DFT results

Q: What does DD-r²SCANH with spin-orbit coupling give for BaB2O4 (P212121)?
A: The calculated band gap is 8.90 eV.
Experimentally, BaB2O4 (R3c) has a band gap of 6.2 eV (direct).

Q: What does DFT (PBEsol) give for Tl4InTe3 (P1)?
A: The calculated band gap is 0.00 eV.

Q: What does HSE06 hybrid DFT give for TlRh5S8 (#12)?
A: The calculated band gap is 1.14 eV.

Q: What does HSE06 hybrid DFT give for CdI2-type germanium diiodide?
A: The calculated band gap is 2.64 eV.
In experiments on it, the band gap is 2.59 eV (optical measurement).